DFT results

TiO₂ (P3₂21)
functional: r2SCAN+rVV10
theoretical lowest direct bandgap: 3.942 eV
experimental value: TiO2 (anatase, I41/amd): smallest direct gap 3.5 eV

WMoS2Te2 (Cm), sheet, 1 layer
functional: HSE06@PBE
theoretical lowest direct bandgap: 1.739 eV

Bi₂SSeTe (R3m), 2D sheet, 2 layers
functional: PBE+D3(BJ)
theoretical lowest direct bandgap: 0.544 eV

alpha-GeSe (Pnma), 2D sheet, 3 layers
functional: HSE06@PBE
theoretical lowest direct bandgap: 1.389 eV
experimental value: GeSe (Pnma): smallest direct gap 1.52 eV (nanostructure, 4 layers, diffuse reflectance)

ordered Hg₀.₅Cd₀.₅S(10-10) surface (P6₃mc), 10.8 Å film
functional: HSE06@PBE
theoretical lowest direct bandgap: 1.494 eV

R-Nb2O5 (C2/m), (110) surface, 3.7 Å film
functional: HSE06@PBE
theoretical lowest direct bandgap: 4.619 eV
experimental value: bulk Nb2O5 (orthorhombic, Pbam): band gap 3.5 eV

SnBaF₄ (P4/nmm), 2D sheet, 2 layers
functional: GLLB-SC
theoretical lowest direct bandgap: 5.581 eV

MgO₂(11-20) surface (R-3m), 4.8 Å film
functional: HSE06@PBE
theoretical lowest direct bandgap: 3.724 eV
experimental value: MgO2 (Pa-3): optical gap 4.41 eV (nanostructure, UV-Vis absorption)

zinc-blende BP
functional: HSE06@PBE
theoretical lowest direct bandgap: 4.298 eV
experimental value: BP (F-43m): smallest direct gap 4.25 eV (film, photo- and electroreflectance)

SrLiSb(010) surface (Pnma), 7.1 Å film
functional: PBE0@PBE
theoretical lowest direct bandgap: 2.412 eV

ZrO2 (P42/nmc)
functional: DFT-PBEsol
theoretical lowest direct bandgap: 4.072 eV
experimental value: ZrO2 (tetragonal, P42/nmc): smallest direct gap 5.87 eV (film, nanostructure, 5 nm layers in Al2O3 nanolaminate, Al2O3 absorption subtracted, optical transmission and reflection)

GeO₂, (001)-cut slab, about 7 Å thick
functional: DFT-PBE
theoretical lowest direct bandgap: 0.519 eV

Al₂YN₃(110) surface (Cmc2₁), 15.0 Å film
functional: DFT-PBE
theoretical lowest direct bandgap: 2.196 eV

BiSbSe3 (Cm), sheet, 1 layer
functional: HSE06@PBE
theoretical lowest direct bandgap: 1.629 eV

PbSnSTe (R3m), (11-20) surface, 6.5 Å film
functional: hybrid DFT (HSE06)
theoretical lowest direct bandgap: 0.853 eV

ZnO, (110)-cut slab, about 10 Å thick
functional: HSE06@PBE
theoretical lowest direct bandgap: 2.699 eV

ordered ZnS₀.₇₅Te₀.₂₅(11-20) surface (P3m1), 7.8 Å film
functional: DFT (r2SCAN)
theoretical lowest direct bandgap: 2.536 eV

wurtzite CuCl (P63mc), (11-20) surface, 9.3 Å film
functional: hybrid DFT (HSE06)
theoretical lowest direct bandgap: 2.961 eV
experimental value: bulk CuCl (F-43m): band gap 3.31 eV

β-NaFeO2-type ZnGeN₂(010) surface, 9.6 Å film
functional: DFT (LDA)
theoretical lowest direct bandgap: 1.708 eV
experimental value: bulk ZnGeN2 (Pna21): band gap 3.2 eV

HfSiC₂(11-20) surface (R3m), 8.2 Å film
functional: HSE06@PBE
theoretical lowest direct bandgap: 1.558 eV

TiLaKO₄(100) surface (P4/nmm), 9.5 Å film
functional: DFT (LDA)
theoretical lowest direct bandgap: 2.470 eV
experimental value: bulk TiLaKO4 (P4/nmm): band gap 4.09 eV (powder)

PbSnSeTe (R3m)
functional: DFT (LDA)
remark: doubtful: the gap is so narrow that the bands may be crossed or inverted
theoretical lowest direct bandgap: 0.112 eV

Hg₃SeTe₂(11-20) surface (P3m1), 9.0 Å film
functional: hybrid DFT (HSE06)
theoretical lowest direct bandgap: 1.224 eV

ilmenite NaSbO3 (R-3)
functional: DFT-PBE
theoretical lowest direct bandgap: 2.780 eV
experimental value: band gap 3.6 eV (ilmenite)

ordered Cd₀.₅Hg₀.₅Se(11-20) surface (P3m1), 6.5 Å film
functional: revPBE
theoretical lowest direct bandgap: 1.735 eV

wurtzite LiI(10-10) surface, 7.9 Å film
functional: DFT-PBE
theoretical lowest direct bandgap: 4.481 eV
experimental value: LiI (P63mc): optical gap 6.12 eV (film, exciton spectrum)

Ga₂InP₃(010) surface (Imm2), 17.7 Å film
functional: HSE06@PBE
theoretical lowest direct bandgap: 2.161 eV

SbPbAsO6 (P312), (11-20) surface, 10.4 Å film
functional: HSE06@PBE
theoretical lowest direct bandgap: 4.039 eV

CdSiP₂(11-20) surface (R3m), 3.9 Å film
functional: DFT-PBEsol
theoretical lowest direct bandgap: 1.381 eV
experimental value: bulk CdSiP2 (chalcopyrite, I-42d): smallest direct gap 2.71 eV (90 K, thermoreflectance)

ordered Sn₀.₅Si₀.₅O₂ (P2₁)
functional: DFT-PBE
theoretical lowest direct bandgap: 3.015 eV

Janus SnSSe (P3m1), 2D sheet, 4 layers
functional: DFT (LDA)
theoretical lowest direct bandgap: 0.833 eV

ZnHgMgTe₃ (P3m1)
functional: PBE+D3
theoretical lowest direct bandgap: 0.416 eV